| crystal | symmetry | case | theory | remark | result | experiment |
|---|---|---|---|---|---|---|
| ordered SnSe1.75S0.25 | Cm | - | r²SCAN+rVV10 | - | average Sn-site bond length (6 nearest neighbors) 2.696 Å | - |
| SrNbNO2 | P4mm | - | GW (G₀W₀@PBE) | - | calculated energy gap 2.9 eV | SrNbNO2 (alloy, I4/mcm): band gap 1.9 eV (optical absorption edge) |
| Cu2ZnGeTe4 | I-42m | - | r2SCAN meta-GGA | without LO-TO splitting | ω_max(Γ) 223 cm⁻¹ | - |
| gray selenium | - | -3% biaxial strain in (10-10), no Poisson relaxation | r²SCAN+D3(BJ) | - | calculated direct band gap 1.493 eV | unstrained Se (P3221): smallest direct gap 1.95 eV (at an unstated temperature) |